First-principles data

1. NaScGe2O6 [C2/c]: r2SCAN magnetic moment 0.00 μB per atom
2. MgAl2GeN4 [Pmn2_1], carriers: electrons: a thermal average over PBEsol's bands (fitted to HSE06's) n-type conductivity effective mass from HSE06 bands 0.297 m_e
3. InAlP2 [P-4m2]: HSE06 calculated Eg^dir 2.48 eV, D_calc 3.69 g/cm³, formation energy ΔEcp relative to the most competing phases 16 meV per atom; vs measured: In0.5Al0.5P (zincblende random alloy, F-43m): smallest direct gap = 2.6 eV (film, low-temperature optical absorption)
4. Zn3MnS4 [P3m1]: r2SCAN shear modulus G 30 GPa, Young's modulus (Y) 78 GPa
5. Li2MgF4(010) slab [Pbam]: r²SCAN+rVV10 E_surf 0.51 J m-2
6. Ti6RhGa5 [P4/mmm]: r2SCAN (remark: the magnetic order is undecided) magnetic moment 0.06 μB per atom
7. FeCo5Al4 [P4/mmm]: r2SCAN E_f -0.46 eV/atom
8. AuGeTe [Pmn2_1]: LDA E_f -0.04 eV/atom